Simulation summary

Formula & Space group & System & Method & Result & lab value \\
\hline
HfSc5N4 & C2/m, no. 12 & - & DFT-PBEsol & volume 13.7 Å³/atom & - \\
Hf8C5 & R-3m & - & RPBE & adsorption energy of O by RPBE -3.14 eV & - \\
inverse spinel magnesium ferrite & Imma, no. 74 & - & r2SCAN+U & bulk modulus 184 GPa & MgFe2O4 (spinel, Fd-3m): bulk modulus 170.5 GPa (300 K, powder XRD equation of state) \\
Ti4C3 & C2/m, no. 12 & - & DFT-r2SCAN & formation energy -0.83 eV/atom & - \\
Ca4SiN4 & P21/c & neutral N vacancy, N-rich & DFT-r2SCAN & formation energy 3.33 eV & - \\
Al2ZnGeN4 & Pmn21, no. 31 & - & DFT-HSE06 & calculated least direct gap 4.44 eV; density 4.74 g/cm³; energy above competing phases -2 meV/atom & - \\
TlSbP2O8 & P-3, no. 147 & - & r2SCAN+rVV10 & volume 14.1 Å³/atom & - \\
(11-24)-oriented Ir2YSi surface & P63/mmc, no. 194 & - & r2SCAN+rVV10 & work function 4.19 eV & - \\